DFT results

r²SCAN predicts that Mo5 Sc1 (C2/m) (biaxial ε∥ = +1.5%, (001) plane) has a volume per atom of 16.5 Å³/atom.
r2SCANh gives In2GaAl3P6 (P31m) a volume per atom of 22.0 Å³/atom.
As measured, Cs2 F6 Hf1 (P-3m1) has a volume of 19.65 Å³/atom (diffraction). PET-MAD-S 1.6 (machine-learned potential) predicts that Cs2 F6 Hf1 (P-3m1) has a volume per atom of 19.3 Å³/atom.
PBEsol+DMFT gives Al1 Fe1 La2 O6 (I4/m) (biaxial ε∥ = -1.5%, (001) plane) (remark: not the ground state) a largest lasting magnetic moment of any d shell in the paramagnetic regime of 4.664 μB and a largest instantaneous d-shell magnetic moment of 4.694 μB.
MACE-MPA-0 (machine-learned potential) gives NaRbTe (P-62m) a volume per atom of 40.6 Å³/atom.
RPA@PBEsol gives VCuAu2 (I-4m2) (remark: not the ground state; doubtful: it includes the strain energy of another functional's geometry) a formation energy from the elements of 0.02 eV/atom.
As measured, unstrained LaNbO4 (C2/c) has a volume of 13.85 Å³/atom (diffraction). r²SCAN gives tetragonal LaNbO4 (-3% axial strain in the [001] direction) a volume per atom of 13.9 Å³/atom.
GGA-PBEsol predicts that Ag1 Cl6 Na2 Sc1 (R-3) has a direction-averaged optical dielectric constant of 3.505, a polarization-averaged long-wavelength refractive index of 1.872 and a double refraction (ne − no) of 0.031.